Simulation summary

At the DFT-PBEsol level, Zr5Sb3O (#193) shows a volume per atom of 19.0 Å³/atom.
According to DFT-r2SCAN, TiSn2 (#70) has a volume per atom of 20.9 Å³/atom.
According to DFT-r2SCAN, CaSn2O5 (#55) has a volume per atom of 13.2 Å³/atom.
According to DFT-HSE06, alpha-SrSiO3 (C2/c) has a volume per atom of 15.0 Å³/atom. As measured, it has a volume of 14.87 Å³/atom (293 K, diffraction).
At the DFT-HSE06 level, SiBr2Cl (#12) shows a volume per atom of 42.2 Å³/atom.
According to DFT-r2SCAN, CsAg3Te3 (#223) has a volume per atom of 33.9 Å³/atom.
At the DFT-r2SCAN level, Sr3Pd2Au3 (#63) shows a volume per atom of 25.9 Å³/atom.
At the r2SCAN+rVV10 level, In4Se3S2 (#12) shows a volume per atom of 24.4 Å³/atom.
According to DFT-HSE06, Li2SnSe3 (#9) has a volume per atom of 25.8 Å³/atom. Experimentally, Li2SnSe3 (Cc) has a volume of 25.08 Å³/atom (173 K, diffraction).
At the rev-vdW-DF2 level, NbW5 (#65) shows a volume per atom of 16.2 Å³/atom.
According to r2SCAN+rVV10, Pd8Se (#139) has a volume per atom of 14.9 Å³/atom.
According to HSEsol, Sr2CuO2Cl (R-3m) has a volume per atom of 20.6 Å³/atom. Experiment gives Sr2CuO2Cl (P3121) a volume of 21.34 Å³/atom (diffraction).